Calculated properties

Within r2SCAN, La3TiAl2O9 (space group No. 65) ((001) plane strained biaxially by +1.6%) is found to have a magnetic moment of 0.1 μ_B/atom. Experiment gives RbCl (Fm-3m) a volume of 35.60 Å³/atom (diffraction). rock-salt rubidium chloride (space group No. 225) was studied in r2SCAN, where its V/N equals 36 Å³/atom. Within SevenNet-l3i5 (machine-learned potential), B7N6As (space group No. 119) (remark: doubtful: it relaxed to a cell whose proportions differ from the given one's by over 8%; without LO-TO splitting) is found to have a maximum zone-center phonon frequency (no LO-TO splitting) of 1102 cm-1. LaY3O6 (space group No. 156) was studied in r2SCAN, where its effective mass of electrons equals 0.97 mₑ. In2GaPAs2 (space group P3m1) was studied in RPBE, where its V/N equals 28 Å³/atom. BaTi2SnS6 (space group P4/mmm) (at 1 GPa) was studied in PBEsol, where its calculated VBM–CBM gap equals 0.0 eV. GeSi5 (space group P3m1) (-2% uniaxial strain along [0001]) was studied in PBE, where its V/N equals 21 Å³/atom. MnSbS3 (space group C2/m) was studied in rev-vdW-DF2, where its D_calc equals 4.331 g/cm³, its mean nearest-neighbour distance equals 2.375 angstrom, its length of lattice vector a equals 6.445 angstrom, its b lattice parameter equals 10.71 angstrom, its c lattice constant equals 6.375 angstrom and its β (conventional cell) equals 108.0 °. In the lab, ZnTe (F-43m) shows a volume of 28.22 Å³/atom (diffraction). rock-salt zinc telluride (space group No. 225) was studied in PBEsol, where its V/N equals 23 Å³/atom. In experiments on Cu (Fm-3m), the volume is 11.58 Å³/atom (diffraction). Cu (space group Fm-3m) was studied in PBEsol, where its V/N equals 11 Å³/atom. A sheet of Cr3Se4 was studied in RPBE, where its work function φ equals 5.0 eV. Within PBEsol, Cu2InGaO4 (space group No. 164) ((10-10) plane strained biaxially by +2.4%) (remark: doubtful: the gap is so narrow that the bands may be crossed or inverted) is found to have a calculated VBM–CBM gap of 0.1 eV. PbZn2Ge2 (space group I4/mmm) was studied in PBEsol, where its V/N equals 20 Å³/atom. Within r2SCAN, spinel silicon nitride ((110) plane strained biaxially by +0.8%) is found to have an elastic strain energy of 2.507 meV atom⁻¹ and a direction-averaged in-plane stress σip (positive for tension) of 6.394 GPa. Within PBE+D4, Al4Sb3Bi (space group P-4m2) is found to have a ΔHf of 0.0 eV atom⁻¹. ZrAlFe4 (space group Pmma) (no spin) was studied in PW91 (remark: doubtful: it includes the strain energy of another functional's geometry), where its E − EFM (reference started ferromagnetic) equals 187.3 meV per Fe atom.